First-principles data

compound	space group	case	theory	remark	result	expt.
(0001) rhombohedral Fe<sub>2</sub>O<sub>3</sub> surface	R-3c, no. 167	8.8 Å thick film	PBE	doubtful: it includes the strain energy of another functional's geometry	surface formation energy 1.10 J/m²	Fe2O3 (haematite, R-3c): mean surface energy 1.357 J/m² (surface free energy in vacuo)
(010) orthorhombic ordered GaAs<sub>0.8</sub>Sb<sub>0.2</sub> surface	Imm2, no. 44	10.2 Å thick film	r2SCAN	-	electron affinity 4.22 eV	-
(001) monoclinic Ag<sub>2</sub>In<sub>5</sub> surface	C2/m, no. 12	7.1 Å thick film	PBEsol	-	average nearest-neighbour interatomic distance 2.922 Å; film thickness measured between the outermost atomic centers 6.374 Å; minimum distance between any two atoms 2.874 Å	-
trigonal BaSi<sub>2</sub>	P-3m1, no. 164	-	PBE	-	unit cell dimension a 4.082 Å; c lattice constant 5.349 Å	a = 4.061, c = 5.293 Å (polycrystal, powder XRD)